Simulation summary

C₂₆H₂₀N₂O₂S₄ [P-1, triclinic] / r2SCAN+rVV10 / V/N 10.3 A^3/atom
MgRhPtSn intermetallic [I-4m2, tetragonal] / r2SCAN meta-GGA / V/N 16.1 A^3/atom
ThPu₂O₆ (thorium plutonium oxide) [P-3m1, trigonal] / r2SCAN+U / V/N 13.7 A^3/atom
Pu₂F₅ (plutonium fluoride) [C2/c, monoclinic] / r2SCAN meta-GGA / V/N 14.7 A^3/atom
ZrRu₂Si₂ (zirconium ruthenium silicide) [I4/mmm, tetragonal] / r2SCAN meta-GGA / V/N 15.5 A^3/atom
Al(NO₃)(SeO₄)·7H₂O [P-1, triclinic] / r2SCAN+rVV10 / V/N 8.8 A^3/atom
La₄CuTe₃ (lanthanum copper telluride) [P2/c, monoclinic] / r2SCAN+rVV10 / V/N 32.5 A^3/atom
Nb₃MoTe₈ (niobium molybdenum telluride) [Pm, monoclinic] / r2SCAN+rVV10 / V/N 26.9 A^3/atom
LaCuGeN [P4/nmm] / r2SCAN meta-GGA / V/N 16.6 A^3/atom
SrTe₃ (strontium telluride) [P-42₁m, tetragonal] / r2SCAN+rVV10 / V/N 32.8 A^3/atom
PdZr₂Te₄ (palladium zirconium telluride) [C2/m, monoclinic] / r2SCAN+rVV10 / V/N 26.3 A^3/atom
Cr₆FeRh₅ intermetallic [Immm, orthorhombic] / r2SCAN meta-GGA / V/N 13.6 A^3/atom
SrSn3Te4 [P4/mmm] / r2SCAN+rVV10 / V/N 33.2 A^3/atom
MnCr₂TiSe₆ (manganese chromium titanium selenide) [R3, rhombohedral] / r2SCAN meta-GGA / V/N 20.9 A^3/atom
KAlCr2O8 [P-3m1] / r2SCAN meta-GGA / V/N 14.6 A^3/atom
La2Pd4AlSi3 [P-4m2] / r2SCAN meta-GGA / V/N 18.6 A^3/atom
Y₂InSn intermetallic [P2₁/m, monoclinic] / r2SCAN meta-GGA / V/N 27.9 A^3/atom
Li₂BaGeTe₃S [Cm, monoclinic] / r2SCAN+rVV10 / V/N 29.4 A^3/atom
CaFe₆Ga₆ intermetallic [Immm, orthorhombic] / r2SCAN meta-GGA / V/N 14.4 A^3/atom
PbCuScSeS₂ [Cmcm, orthorhombic] / r2SCAN meta-GGA / V/N 21.1 A^3/atom
MnRhIr2 [I-4m2] / r2SCAN meta-GGA / V/N 13.9 A^3/atom
Li₃AlH₆ (lithium aluminum hydride) [P2₁/c, monoclinic] / r2SCAN meta-GGA / V/N 8.2 A^3/atom [experiment: Li3AlH6 (R-3): volume = 8.94 Å³/atom (diffraction)]
TaCoRhIr intermetallic [Pmmm, orthorhombic] / r2SCAN meta-GGA / V/N 14.0 A^3/atom
Ag₇VF₁₂ (silver vanadium fluoride) [R-3, rhombohedral] / r2SCAN meta-GGA / V/N 15.0 A^3/atom
La₂Ir₄Sb₃As [P-4m2, tetragonal] / r2SCAN meta-GGA / V/N 21.1 A^3/atom
YScCSe [P-3m1, trigonal] / r2SCAN meta-GGA / V/N 18.3 A^3/atom
Ni₂TiSi (nickel titanium silicide) [P6₃/mmc, hexagonal] / r2SCAN meta-GGA / V/N 12.3 A^3/atom
C15H13Br2MnN3 [P-1] / r2SCAN+rVV10 / V/N 11.1 A^3/atom
Mn₃FeCl₈ (manganese iron chloride) [C2/m, monoclinic] / r2SCAN+U+rVV10 / V/N 22.6 A^3/atom
YPSe₂S₂ [P-1, triclinic] / r2SCAN+rVV10 / V/N 24.8 A^3/atom
Tl₂CuPa₂S₆ (thallium copper protactinium sulfide) [C2/m, monoclinic] / r2SCAN+rVV10 / V/N 27.9 A^3/atom
La₆FeCoSn₂ intermetallic [I4mm, tetragonal] / r2SCAN meta-GGA / V/N 29.1 A^3/atom